DFT results

Formula & Space group & Theory & ΔE$_{f}$ [eV per atom] & experimental value \\
\hline
FeAuAl$_{2}$ & P4/mmm, #123 & r²SCAN & -0.3 & - \\
RbAuBr4 & P21/c & r2SCAN+rVV10 & -0.9 & formation enthalpy = -497.5 kJ/mol (isoperibol solution calorimetry) \\